Simulation summary

monoclinic VTa2Se4 in C2/m | BEEF-vdW | magnetic moment per atom 0.32 μB/atom
trigonal LaMnSbO6 in P312, -1% isotropic strain within the (0001) plane | PBEsol+U | maximum atom-resolved spin moment 3.016 μ_B
orthorhombic Zr3B4 in Immm | r²SCAN | length of lattice vector a 3.211 Å | b-axis length 3.554 Å | lattice constant c 14.89 Å | calculated density 6.195 g/cm^3 | average nearest-neighbor distance ⟨dNN⟩ 2.149 Å
HfNb3C2P2 in P3m1 | MACE-MPA-0 (machine-learned potential) | K0 224 GPa
beta-gallium sesquiselenide in Cc, sheared by +3.6% between the [100] and [010] axes | GLLB-SC | hole effective mass (harmonic mean over directions) 0.413 m₀
Mg2La2Sb2P in I4/mmm | MACE-MPA-0 (machine-learned potential) | volume 27.9 Å3/atom
tetragonal KCuC2 in P4/mmm | HSE | onset energy of strong light absorption (abs. coeff. 10/μm) 3.478 eV | reflectance at 589 nm 9.006 % | refractive index at 589 nm 1.857 | extinction coefficient k at 589 nm 0.000 | refractive index at 193 nm 1.297 | extinction coefficient k at 193 nm 0.494
C22H16N2 in P21/c, at 0.5 GPa | HSE06+D3 | volume strain εV -4.531 %
monoclinic C10H24P2O4 in C2/m, [001] axis strained uniaxially by +1% | rVV10 | strain energy 0.030 meV per atom | axial stress under uniaxial loading (tensile positive) 0.053 GPa
Pu4BiAs3 in Pm-3m | PET-OMat-S (machine-learned potential) | polycrystalline longitudinal sound velocity 3.275 km s⁻¹ | polycrystalline transverse sound velocity 1.873 km s⁻¹ | Debye temperature derived from elastic moduli 206.1 K
monoclinic Hf3CoBi in P2_1/m | PET-OMat-S (machine-learned potential) | volume 21.5 Å3/atom
rhombohedral CaAsO3 in R-3 | HSE (remark: doubtful: it includes the strain energy of another functional's geometry) | formation energy -1.92 eV/atom
trigonal Ga3AlPAs3 in P3m1 | GGA-PBEsol | formation energy -0.35 eV/atom
NaGaTe2 in P-4m2, +1% biaxial strain in the (001) plane | HSE | length of lattice vector a 4.332 Å | lattice constant c 7.403 Å | calculated density 4.160 g/cm^3 | average nearest-neighbor distance ⟨dNN⟩ 2.759 Å | shortest Te nearest-neighbour distance 2.659 Å | first-shell Te bond distance (max.) 2.659 Å
orthorhombic Ag2Te3 in Immm | rev-vdW-DF2 (remark: doubtful: it includes the strain energy of another functional's geometry) | formation energy 0.07 eV/atom
tetragonal CoPt7Si2 in I4/mmm | MACE-MPA-0 (machine-learned potential) | single-crystal elastic constant C44 71.42 GPa | Poisson's ratio νH in the Hill approximation 0.352 | polycrystalline longitudinal sound velocity 4.372 km s⁻¹ | polycrystalline transverse sound velocity 2.092 km s⁻¹ | Debye temperature derived from elastic moduli 282.0 K
orthorhombic ordered Fe5Al0.5Ga2.5 in Immm | DFT-LDA | DOS within ~0.4 eV of EF 0.968 states/eV per atom | spin polarization near the Fermi level -56.93 % | maximum atom-resolved spin moment 1.975 μ_B
ScGeBiTe4, sheet, +1% biaxial strain in its plane | GW (G0W0 from PBEsol) (remark: doubtful: the step to a band edge, which was taken from another method's bands, may not hold here) | calculated smallest direct gap 1.342 eV
orthorhombic SrPdNiGa5 in Imm2 | r²SCAN | DOS within ~0.2 eV of EF 0.270 states/eV per atom
CaN6 in P21/m | r²SCAN | volume 12.9 Å3/atom
rhombohedral CS14 in R-3m, under 3 GPa | HSE06+D3(BJ) (remark: without LO-TO splitting) | highest Γ-point phonon frequency 1562 cm-1
trigonal FeMnCo2Pt8 in P-31m | MACE-MPA-0 (machine-learned potential) (remark: without LO-TO splitting) | highest Γ-point phonon frequency 249 cm-1
monoclinic C8H18N4O6 in P2_1/c, under 2 GPa | PET-OMAD-S+D3(BJ) (machine-learned potential) | volume 7.2 Å3/atom [measured: C8H18N4O6 (P21/c) at ambient pressure: volume 9.10 Å³/atom (300 K, diffraction)]
TiSi3O8 in P2/m | SevenNet-0 (machine-learned potential) | volume 8.7 Å3/atom
orthorhombic BaGa4O7 in Pmn2_1, +1% isotropic strain within the (001) plane | r²SCAN | hole effective mass (harmonic mean over directions) 1.572 m₀ | strain energy 0.564 meV per atom | average in-plane normal stress (+ tensile, − compressive) 0.887 GPa
tetragonal KNaPo in P4/nmm | GGA-PBEsol | volume 36.5 Å3/atom
monoclinic AuPTe in Cm, [010] axis strained uniaxially by -2.4% | r²SCAN (remark: doubtful: it relaxed to a cell whose proportions differ from the given one's by over 8%) | volume 24.4 Å3/atom
MgLu2S3 in P-3m1 | r²SCAN | K0 94 GPa
gamma-TaNO, +0.8% isotropic strain within the (100) plane | GGA-PBEsol (remark: doubtful) | hole effective mass (harmonic mean over directions) 1.084 m₀
tetragonal Fe5Sn2Ge in I4/mmm | GGA-PBEsol | DOS within ~0.2 eV of EF 0.688 states/eV per atom | spin polarization near the Fermi level 52.81 % | maximum atom-resolved spin moment 2.619 μ_B
In2Ga2P3As in Pm | r²SCAN | hole effective mass (harmonic mean over directions) 0.175 m₀
monoclinic C8H7NO2 in P2_1 | r2SCAN+D3(BJ) | volume 9.4 Å3/atom [measured: volume 9.86 Å³/atom (110 K, diffraction)]